According to HSE06, K3NaMgCl6 (#167) has a computed bandgap energy of 6.64 eV.
At the r2SCAN+rVV10 level, Hf3TeSe (I4mm) shows a density of 10.89 g cm⁻³, an energy above the lowest-energy combination of other phases of 26 meV per atom, an energy of cohesion of 5.94 eV/atom and a DOS(EF) of 0.36 per eV per atom.
According to r2SCAN, Sb2O3 (diantimony trioxide) (#56) has an average volume per atom of 17.1 Å³ per atom. As measured, it has a volume of 16.50 Å³/atom (diffraction).
At the r2SCAN+rVV10 level, the (11-20) surface of In2GaAlAs4 (R3m) shows a surface energy of 0.75 J/m2.
At the r2SCAN+rVV10 level, the (120) surface of Mg7MoSn8Sb16 (P-4) shows a surface energy of 0.68 J/m2.
According to HSE06, Ba8Zr3TiSe2S14 (#99) has a computed Eg^SOC of 0.98 eV.
According to r2SCAN, a (010)-oriented surface of ScFeCo (#74) has a surface energy of 2.24 J/m2.
At the r2SCAN level, MgAl2GeO6 (R3) shows an average volume per atom of 9.0 Å³ per atom.